DFT results

BiTaOF6 (Pnma), gap: HSE06 by the Bethe-Salpeter equation (on r2SCAN's bands, from HSE06's gap) -> photon energy of the first bright exciton (counted from HSE06's gap) 4.22 eV
RbCl3 (Pnma) by r2SCAN+rVV10 -> volume 29.0 Å³/atom
Ca3BN3 (P4/mmm) by DFT-r2SCAN -> electronic permittivity 4.88, lowest optical vibration 109 cm⁻¹, highest vibration at Γ, with the longitudinal shift 1775 cm⁻¹, polar coupling factor 1/ε∞ − 1/ε0 0.141
NOClF2 (Pm) by DFT-r2SCAN -> volume 15.9 Å³/atom
LiI (P4/nmm), temperature: 300, bands: hse06, carriers: holes, doping: 19 by perturbation theory (r2SCAN) -> electronic permittivity, as AMSET was given it 3.2
InNb6S8 (P-3), wavelength: 633, thickness: 10 by r2SCAN+rVV10 -> contrast of the reflectance between polarisations at 633 nm 5 points
Bi4Re2O13 (P21) by DFT-r2SCAN -> formation energy -1.55 eV/atom
hexagonal LiCdBO3 by DFT-HSE06 -> computed least direct gap 4.16 eV, density 4.53 g/cm³, energy above competing phases -35 meV/atom; vs experiment: density 4.5 g/cm³ (hexagonal, single crystal)
LuAu2In (Fm-3m) by DFT-r2SCAN -> density 14.02 g/cm³, energy above competing phases 7 meV/atom, states at Fermi level 0.40 per eV per atom
Lu2TeS2 (Immm) by DFT-r2SCAN -> formation energy -2.07 eV/atom
HNO3 (Cmc21) by r2SCAN+rVV10 -> density 1.86 g/cm³, energy above competing phases 27 meV/atom, cohesive energy 3.61 eV/atom; vs experiment: HNO3 (P21/c): density 1.895 g/cm³ (single crystal, calculated from lattice constants, X-ray)
K2ZnI4 (P21) by DFT-HSE06 -> computed band gap 4.31 eV
Tl3SeCl (P3m1) by r2SCAN+rVV10 -> net magnetic moment 0.00 μB/atom
Mg2HfTiO6 (R3) by r2SCAN+rVV10 -> formation energy -3.37 eV/atom
ZrSe2 (P-3m1) by a calculation of effective masses (r2SCAN on HSE06+D3's structure, without spin-orbit coupling) -> mean hole mass 0.39 mₑ, density-of-states mass of the electrons 1.40 mₑ, electron mass in the lightest direction 0.38 mₑ, electron mass in the heaviest direction 0.97 mₑ, electrons' distance to the next band at their edge 2.56 eV, density-of-states mass of the holes 0.74 mₑ
LaFe12B6 (R-3m) by DFT-r2SCAN -> largest atomic moment 2.58 μB, magnetisation 1.48 T, size of the spin polarisation at Fermi level 33 %, lead of parallel spins over the best other order 81 meV per magnetic atom; vs experiment: ordered moment 0.43 μB (for Fe, neutron diffraction)